formula  space group  functional  average volume per atom [Å³/atom]  expt.
KMgAs  P6$_3$mc  DFT (PBEsol)  32.4  -
ST12 Ge  -  DFT (PBE)  21.6  volume 20.45 Å³/atom (diffraction)
SnO2  I4/m  rigid-ion Morse (force field)  15.1  SnO2 (P42/mnm): volume 11.91 Å³/atom (diffraction)
SnSi3  Pmma  DFT (PBEsol)  22.9  -